First-principles data

When Sn2P2S6 (P-1) (start: r²SCAN) is calculated with G₀W₀@r2SCAN, the smallest direct quasiparticle gap from G0W0 on top of r2SCAN is 3.24 eV and the G₀W₀/r²SCAN gap difference Eg(direct) − Eg(fundamental) is 0.11 eV.

When KLiZnSe2 (I-4m2) is calculated with G₀W₀@r2SCAN, the smallest direct quasiparticle gap from G0W0 on top of r2SCAN is 3.60 eV and the G₀W₀/r²SCAN gap difference Eg(direct) − Eg(fundamental) is 0.05 eV.

Experimentally, SiO2 (P42/mnm) has an optical gap of 8.75 eV (single crystal, 290 K, optical absorption threshold). When SiO2 (I-43m) is calculated with G₀W₀@r2SCAN, the smallest direct quasiparticle gap from G0W0 on top of r2SCAN is 10.02 eV and the G₀W₀/r²SCAN gap difference Eg(direct) − Eg(fundamental) is 0.18 eV.

When CdIn4I6 (P4/mnc) (start: r²SCAN) is calculated with G₀W₀@r2SCAN, the smallest direct quasiparticle gap from G0W0 on top of r2SCAN is 2.45 eV and the G₀W₀/r²SCAN gap difference Eg(direct) − Eg(fundamental) is 0.05 eV.